Q: What does r²SCAN+rVV10 give for the (20-1) ZnCa5O6 surface (C2/m, #12)?
A: The surface energy is 0.9 J/m2.

Q: What does r²SCAN give for the (011) Mn4Zr3Si4 surface (Immm, #71)?
A: The surface energy is 2.0 J/m2.

Q: What does r²SCAN give for AlMg30NaO32 (P4/mmm, #123)?
A: The net moment is 0.0 μB/atom.

Q: What does r²SCAN+rVV10 give for the (111) Cd3Zr3O surface (Fd-3m, #227)?
A: The surface energy is 1.4 J/m2.

Q: What does r²SCAN give for RuHf5Ba24O36 (P-3, #147) (remark: the magnetic order is undecided)?
A: The largest atomic moment is 1.18 μB, the magnetisation is 0.02 T and the lead of parallel spins over the best other order is 0.0 meV per magnetic atom.

Task: estimate the r²SCAN result for SnNa2Se3 (P2_1/c, #14).
Answer: net moment 0.0 μB/atom

Task: estimate the GGA-PBEsol result for the (101) Nb5ZrC5 surface (C2/m, #12).
Answer: surface energy 2.0 J/m2

Q: What does r²SCAN give for ordered CdTe0.8Se0.2 (P3m1, #156)?
A: The energy of formation is -0.6 eV/atom.

Q: What does HSE06, as a correction to r²SCAN+rVV10 give for the (001) NbTiBiO6 surface (P1, #1) (remark: a learned potential puts a cut that couldn't be used 0.21 J/m² lower)?
A: The ionisation energy by HSE06 is 6.73 eV and the electron affinity by HSE06 is 3.03 eV.

Task: estimate the r²SCAN result for AuCu3-type In3Y.
Answer: shear modulus 28 GPa and Young's modulus 72 GPa

Task: estimate the r²SCAN+rVV10 result for CsHgNO3Br2 (P6_3/mmc, #194).
Answer: net moment 0.0 μB/atom

Task: estimate the r²SCAN result for P2O5 (Fdd2).
Answer: Fröhlich coupling α of the electrons 1.77, binding of the electrons' large polaron 173.6 meV, mass of the electrons' large polaron 0.762 mₑ, Fröhlich coupling α of the holes 6.80, electronic permittivity behind the polarons 2.43 and static permittivity behind the polarons 4.7

Q: What does r²SCAN give for AgTi2 (I4/mmm, #139)?
A: The energy of formation is 0.0 eV/atom.
Experimentally, it has a formation enthalpy of -6.901 kJ/mol (powder, direct synthesis calorimetry).

Q: What does r²SCAN give for the (010) MoTmO4 surface (C2/c, #15) (remark: 4f levels left out)?
A: The ionization energy is 4.6 eV.

Q: What does an optimally tuned hybrid give for perovskite ScHoO3 (remark: 4f levels left out)?
A: The calculated band gap is 7.2 eV.
When ScHoO3 (Pnma) is measured, the band gap is 5.95 eV (film, ellipsometry).

Task: estimate the r²SCAN+rVV10 result for Fr3As2Cl9 (Pnma).
Answer: volume 30 Å³/atom